We ran r2SCAN+D3(BJ) on a sheet of SnSSe (P2$_1$/m) (2 layers) and found that its ionization potential is 6.3 eV. When Hg substituting for Al in Li2VAlO4 (P2/m) (1 in 4) is calculated with DFT (PBE), the lattice constant a is 5.204 Å, the lattice constant b is 2.910 Å, the lattice constant c is 5.215 Å, the mean distance from the doped site to its 6 nearest neighbours is 2.306 Å and the change in volume per atom is 5.847 %. When the Nb$_{\mathrm{Ta}}$ defect in TaMo (Cmmm) (1 in 16) is calculated with DFT (PBEsol), the density of states within about 0.4 eV of the Fermi level is 0.698 states/eV per atom. When the Nb$_{\mathrm{W}}$ defect in ordered W$_{0.5}$Mo$_{0.5}$Te$_2$ (P$\bar{3}$m1) (1 in 6) is calculated with DFT-LDA (remark: doubtful), the net spin moment of the cell is 0.430 μB and the largest spin moment on one atom is 0.093 μB. When Mn$_2$VPO$_7$ (Cm) is calculated with r2SCAN meta-GGA (remark: doubtful: it includes the strain energy of another functional's geometry), the formation energy is -2.4 eV per atom. When a sheet of CdI2-type MgCl$_2$ (1 layer) is calculated with rSCAN, the ionization potential is 8.7 eV. When PtPdGeSi(001) (P2$_1$/m) (12.2 Å film) is calculated with PET-MAD-S 1.6 (machine-learned potential), the surface energy is 1.1 J/m². When W$_2$MoS$_3$Se$_3$ (Cm) is calculated with MACE-MPA-0+D3(BJ) (machine-learned potential), the formation energy is -0.8 eV per atom. When the (0001) surface of GaP (R-3m) (19.3 Å film) is calculated with rSCAN, the work function is 4.8 eV. In the lab, GaP (F-43m) shows a work function of 4.8 eV. When Ge2BiSbTe5 (Cm) is calculated with DFT (PBE), the energy of mixing from Ge2Sb2Te5 and Ge2Bi2Te5 in the Cm structure is 2.280 meV/atom. When ordered GaAs$_{0.5}$Sb$_{0.5}$(11$\bar{2}$0) (R3m) (6.3 Å film) is calculated with PET-MAD-S 1.6 (machine-learned potential), the surface energy is 0.6 J/m². We ran EAM (force field) on Pt$_2$Al$_3$(0001) (P$\bar{3}$m1) (10.5 Å film) and found that its surface energy is 0.9 J/m². When WMo$_2$(10$\bar{1}$0) (P$\bar{3}$m1) (3.8 Å film) is calculated with DFT-LDA, the work function is 4.1 eV. When the (10-10) surface of 1T-NiTe2 (P-3m1) (10.0 Å film) is calculated with PET-OMat-S (machine-learned potential), the surface energy is 0.4 J/m². When In$_4$GaBAl$_2$Sb$_8$ (Cm) is calculated with DFT (PBEsol), the volume is 30 Å³ per atom. When a (10-10) film of CV$_2$ (about 10 Å thick) is calculated with DFT (PBE), the density of states within about 0.2 eV of the Fermi level is 0.848 states/eV per atom. When the Al$_{\mathrm{Pb}}$ defect in PbCdTe$_2$ (R$\bar{3}$m) (1 in 7) is calculated with DFT (PBE), the lattice constant a is 4.479 Å, the lattice constant c is 21.58 Å, the mean distance from the doped site to its 6 nearest neighbours is 2.930 Å and the change in volume per atom is -1.901 %. When zinc-blende HgSe (F$\bar{4}$3m) is calculated with DFT-LDA, the theoretical gap between filled and empty levels is 0.000 eV. We ran PET-OMat-S (machine-learned potential) on In3PAsSb (Cm) and found that its bulk modulus is 46 GPa. We ran r2SCAN+D3(BJ) on orthorhombic MgGeN2 (Pna21) and found that its theoretical widest gap near the Fermi level is 3.478 eV and its theoretical gap between filled and empty levels is 3.478 eV. Measurements on MgGeN2 (Pna21) find a band gap of 4.28 eV (film, optical transmittance). When VCo$_3$N (Pm$\bar{3}$m) is calculated with DFT (PBEsol), the net magnetic moment is 0.9 μB per atom. When ordered Al$_{0.75}$In$_{0.25}$ (Pm$\bar{3}$m) is calculated with rSCAN, the density of states within about 0.4 eV of the Fermi level is 0.405 states/eV per atom and the energy of mixing from Al and In in the Fm-3m structure is 172.5 meV/atom. We ran DFT (PBEsol) on the In$_{\mathrm{Si}}$ defect (site 2 of 2) in Ba$_2$AgSi$_3$ (Fddd) (1 in 12) (remark: doubtful: it includes the strain energy of another functional's geometry) and found that its substitution energy is 0.7 eV. When Y$_2$CdP$_2$Br$_2$ (R3m) is calculated with r2SCAN meta-GGA, the formation energy is -1.4 eV per atom.